We ran GGA-PBEsol on GaLa3Sc4O12 in P-1 and found that its effective mass of electrons is 1.13 m_0.
When TaLiSe3 in R3c is calculated with EV93 (remark: doubtful), the directionally averaged long-wavelength refractive index is 3.856.
We ran optB86b-vdW on Zr3CoNi2Ga3 in P-62m and found that its calculated Eg is 0.00 eV.
We ran r²SCAN+D3(BJ)-ATM+SOC on Al2RaBr6 in R3 and found that its formation energy from the elements is -1.69 eV/atom.
When Ti2CO in P-3m1 is calculated with SCAN+rVV10 (remark: doubtful: it includes the strain energy of another functional's geometry), the formation energy from the elements is -1.89 eV/atom.
When MoTiTe4 in Pmmn (using the ZrMoTe4 cell parameters) is calculated with HSE, the near-Fermi-level density of states (DOS, window half-width ≈ 0.4 eV) is 0.410 states/eV per atom.
When P-AlTi3C (biaxially strained by -1.2% in the (001) plane) is calculated with PET-MAD-S 1.6 (machine-learned potential) (remark: without LO-TO splitting), the maximum zone-center phonon frequency (no LO-TO splitting) is 710 cm⁻¹.
When Ga2Ir4Cu3 in P-3m1 is calculated with HISS, the atomic volume is 13.1 Å³ per atom.
When GaSb4P2As3 in Imm2 is calculated with SOGGA, the formation energy from the elements is 0.26 eV/atom.
When NiMn2Co in P4/mmm (using the CoPt2Ni cell parameters) is calculated with MS0, the near-Fermi-level density of states (DOS, window half-width ≈ 0.2 eV) is 0.398 states/eV per atom, the ⟨vF⟩ is 5.058 10⁵ m/s, the near-EF spin polarization is -21.03 % and the maximum spin magnetic moment on a single atom is 3.796 Bohr magnetons.
We ran HSE on Zn3AuPt2 in P4/mmm and found that its near-Fermi-level density of states (DOS, window half-width ≈ 0.2 eV) is 0.229 states/eV per atom, its Hill-averaged shear modulus GH is 45.33 GPa, its isotropic Young's modulus in the Voigt–Reuss–Hill (VRH) scheme is 123.9 GPa, its elastic tensor component C11 is 230.3 GPa, its elastic tensor component C12 is 112.0 GPa and its elastic tensor component C13 is 139.1 GPa.
When AlTa2C MAX phase in P6_3/mmc (biaxially strained by -3% in the (11-20) plane, cell otherwise fixed) is calculated with r²SCAN, the mean NN distance is 2.292 Å, the shortest bond length from C to its first coordination sphere is 2.137 Å and the largest C–ligand distance in the first coordination shell is 2.154 Å.
We ran MACE-MPA-0 (machine-learned potential) on MgLa2Y in P4mm (+1.6% biaxial strain in the (001) plane) and found that its energy relative to the unstrained structure is 1.382 meV/atom and its ⟨σ∥⟩ (tension positive) is 0.444 GPa.
When MgZnO2 in R3m (-1% biaxial strain in the (0001) plane) is calculated with GGA-PBEsol, the effective mass of electrons is 0.24 m_0.
We ran GGA-PBEsol on ordered Cd0.5Hg0.5Se0.25S0.5Te0.25 in Pm and found that its formation energy from the elements is -0.36 eV/atom.
When L21 InCu2Sc (biaxially strained by -1% in the (001) plane) is calculated with WC, the calculated Eg is 0.00 eV.
When MgCdSnS3 in P3m1 (-0.5% biaxial strain in the (11-20) plane) is calculated with r²SCAN (remark: without LO-TO splitting), the maximum zone-center phonon frequency (no LO-TO splitting) is 299 cm⁻¹.
In the lab, unstrained InTaO4 (P2/c) shows a highest zone-centre phonon of 829 cm⁻¹ (powder, Raman scattering). We ran r²SCAN on wolframite InTaO4 in P2/c (-0.5% biaxial strain in the (001) plane) (remark: without LO-TO splitting) and found that its maximum zone-center phonon frequency (no LO-TO splitting) is 827 cm⁻¹.
We ran GGA-PBEsol on W3ZrO8 in P1 (remark: doubtful: the cell and its end members may not have kept one structure) and found that its energy of mixing ΔE_mix (reference states: ZrO2 and WO2, both in space group P21/c) is 65.91 meV/atom.
We ran GGA-PBEsol on SnInScSrO6 in R3 and found that its formation energy from the elements is -2.42 eV/atom.
When Si4Ge3C in P-43m is calculated with HSE (remark: doubtful), the calculated Eg is 0.30 eV.
We ran PET-OMat-S+D3(BJ) (machine-learned potential) on ordered GaAlTe2.5Se0.5 in Cm and found that its formation energy from the elements is -0.37 eV/atom.
We ran r²SCAN on MoRhCu4 in F-43m and found that its formation energy from the elements is 0.11 eV/atom.
We ran PET-OMat-S (machine-learned potential) on AuBa in R-3m and found that its elastic tensor component C44 is 4.53 GPa, its Hill-averaged Poisson ratio is 0.375, its polycrystalline longitudinal elastic wave velocity vl is 2.148 km s⁻¹, its transverse sound velocity vt of the polycrystalline aggregate is 0.960 km s⁻¹ and its Debye temperature from elastic constants is 93.16 K.